Computed values

Experiment gives Fe (Fm-3m) a = 3.577 Å (nanostructure). Experiment gives Fe (Im-3m) a density of 7800 kg/m³, or 7.8 g/cm³ (purified). At the DFT-PBEsol level, Fe (space group Fm-3m, cubic) (noncoplanar tetrahedral spin state) shows a length of lattice vector a of 3.426 angstrom, a theoretical density of 9.224 g/cm3 and an avg. NN distance r_NN of 2.423 angstrom.
According to DFT-HSE06, Ba2RuBiO6 (space group Fm-3m, cubic) (remark: not the ground state) has a length of lattice vector a of 8.462 angstrom, a theoretical density of 7.461 g/cm3 and an avg. NN distance r_NN of 2.192 angstrom.
At the DFT-r2SCAN level, Ta4Mo (space group I4/m, tetragonal) shows a length of lattice vector a of 7.364 angstrom, a lattice parameter c of 3.244 angstrom, a theoretical density of 15.48 g/cm3 and an avg. NN distance r_NN of 2.769 angstrom.
At the DFT-HSE06 level, Ga2Al4N3P3 (space group Cm) (+2% biaxial strain in the (100) plane) shows a length of lattice vector a of 17.89 angstrom, a lattice parameter b of 3.557 angstrom, a lattice parameter c of 5.809 angstrom, a theoretical density of 3.436 g/cm3, an avg. NN distance r_NN of 2.041 angstrom and a shortest Al–neighbor distance in the first coordination shell of 1.891 angstrom.
According to r2SCAN+D3(BJ), MoReS4 (space group P2_1/m, monoclinic) has a length of lattice vector a of 5.687 angstrom, a lattice parameter b of 3.163 angstrom, a lattice parameter c of 12.19 angstrom, a theoretical density of 6.256 g/cm3, an avg. NN distance r_NN of 2.382 angstrom and a lattice parameter β (conventional cell) of 96.60 °.
Experiment gives unstrained BaSiO3 (monoclinic) a density of 4.4 g/cm³. According to DFT-HSE06, 9R-BaSiO3 (-0.75% (0001) biaxial strain) has a length of lattice vector a of 5.493 angstrom, a lattice parameter c of 19.96 angstrom, a theoretical density of 6.114 g/cm3, an avg. NN distance r_NN of 1.996 angstrom, a shortest O–neighbor distance in the first coordination shell of 1.784 angstrom and a longest center-to-vertex distance in the O coordination polyhedron of 1.845 angstrom.
At the DFT-r2SCAN level, NiIrCu6 (space group P4/mmm, tetragonal) (+1% (001) biaxial strain) shows a length of lattice vector a of 5.211 angstrom, a lattice parameter c of 3.471 angstrom, a theoretical density of 11.14 g/cm3, an avg. NN distance r_NN of 2.511 angstrom, a shortest Ni–neighbor distance in the first coordination shell of 2.490 angstrom and a longest center-to-vertex distance in the Ni coordination polyhedron of 2.605 angstrom.
At the DFT-r2SCAN level, Ca3Zn3Cd (space group Imm2, orthorhombic) shows a length of lattice vector a of 3.971 angstrom, a lattice parameter b of 4.489 angstrom, a lattice parameter c of 19.89 angstrom, a theoretical density of 4.016 g/cm3 and an avg. NN distance r_NN of 2.861 angstrom.
According to DFT-HSE06, Cd8SeS3Te4 (space group Pm, monoclinic) has a length of lattice vector a of 7.658 angstrom, a lattice parameter b of 4.421 angstrom, a lattice parameter c of 14.70 angstrom, a theoretical density of 5.368 g/cm3, an avg. NN distance r_NN of 2.659 angstrom and a lattice parameter β (conventional cell) of 100.0 °.
According to DFT-r2SCAN, SrIr2Si2 (space group I4/mmm, tetragonal) has a length of lattice vector a of 4.135 angstrom, a lattice parameter c of 10.47 angstrom, a theoretical density of 9.800 g/cm3, an avg. NN distance r_NN of 2.568 angstrom, a shortest Ir–neighbor distance in the first coordination shell of 2.400 angstrom and a longest center-to-vertex distance in the Ir coordination polyhedron of 2.400 angstrom.
At the DFT-r2SCAN level, Ti2Cr (space group I4/mmm, tetragonal) (-3% (001) biaxial strain) shows a length of lattice vector a of 2.980 angstrom, a lattice parameter c of 9.924 angstrom, a theoretical density of 5.569 g/cm3, an avg. NN distance r_NN of 2.553 angstrom, a shortest Cr–neighbor distance in the first coordination shell of 2.553 angstrom and a longest center-to-vertex distance in the Cr coordination polyhedron of 2.553 angstrom.
At the rVV10 level, SiMnSe4 (space group C2/m, monoclinic) (-1% (100) biaxial strain) shows a length of lattice vector a of 13.32 angstrom, a lattice parameter b of 3.517 angstrom, a lattice parameter c of 6.194 angstrom, a theoretical density of 5.144 g/cm3, an avg. NN distance r_NN of 2.487 angstrom and a shortest Se–neighbor distance in the first coordination shell of 2.487 angstrom.
According to DFT-HSE06, NiCdF6 (space group R-3) has a length of lattice vector a of 5.105 angstrom, a lattice parameter c of 13.83 angstrom, a theoretical density of 4.549 g/cm3, an avg. NN distance r_NN of 1.831 angstrom, a shortest F–neighbor distance in the first coordination shell of 1.771 angstrom and a longest center-to-vertex distance in the F coordination polyhedron of 1.771 angstrom.
According to DFT-PBEsol, AgFeSnSe4 (space group Imma, orthorhombic) (+1% (001) biaxial strain) has a length of lattice vector a of 7.421 angstrom, a lattice parameter b of 7.799 angstrom, a lattice parameter c of 10.71 angstrom, a theoretical density of 6.409 g/cm3, an avg. NN distance r_NN of 2.468 angstrom and a shortest Ag–neighbor distance in the first coordination shell of 2.583 angstrom.
According to DFT-r2SCAN, GaB3NP3 (space group Pm, monoclinic) has a length of lattice vector a of 5.368 angstrom, a lattice parameter b of 3.183 angstrom, a lattice parameter c of 5.606 angstrom, a theoretical density of 3.625 g/cm3, an avg. NN distance r_NN of 1.850 angstrom and a lattice parameter β (conventional cell) of 90.52 °.
According to DFT-r2SCAN, ScCu2Zn (space group Fm-3m, cubic) has a length of lattice vector a of 6.138 angstrom, a theoretical density of 6.820 g/cm3 and an avg. NN distance r_NN of 2.658 angstrom.